DFT results

formula; space group; case; method; remark; bulk modulus B_0 [GPa]; observed
InGaTe₂; P3m1; -; r2SCAN+D3(BJ); -; 25; -
MgHg₄Zn₃Te₈; P3m1; -; PET-MAD-S 1.6 (machine-learned potential); -; 41; -
Lu4FeZn3; P4/mmm; -; DFT-r2SCAN; -; 81; -
W2Ru3IrCo2; Pmm2; -; SevenNet-0 (machine-learned potential); -; 272; -
Hf₄Si₂CN; P3̄m1; -; DFT-r2SCAN; -; 180; -
SnO; Pnma; on the lattice of PbO; r2SCAN+rVV10; -; 22; SnO (P4/nmm): bulk modulus = 35 GPa (powder, energy-dispersive X-ray diffraction under pressure)
WFeB2; Pnma; -; PET-OMat-S (machine-learned potential); -; 315; -
Pt₅CuSi; P4/mmm; on the lattice of Pt5AgSi; DFT-r2SCAN; -; 182; -
In₂S₂Se; R3̄m; on the lattice of Sb2S2Se; DFT (LDA); doubtful: it relaxed to a cell whose proportions differ from the given one's by over 8%; 22; -
GeWF₆; R3̄; -; DFT-PBEsol; -; 12; -
MnRhNiZn; Pmmm; -; DFT (LDA); -; 212; -
Cs₂Cu₂HfSe₄; C2; -; MACE-MPA-0+D3(BJ) (machine-learned potential); -; 26; -
MgLi₂SiS₂Se₂; Pm; Pm order with 58% unlike pairs; PET-MAD-S 1.6 (machine-learned potential); -; 42; -
Zr₂CoRuSi₂; C2/m; -; DFT-r2SCAN; -; 190; -
Rb₂ScSbS₄; P2/m; -; SevenNet-0 (machine-learned potential); -; 40; -
Rb₂BaCd₂S₄; C2/m; -; PET-MAD-S 1.6 (machine-learned potential); -; 17; -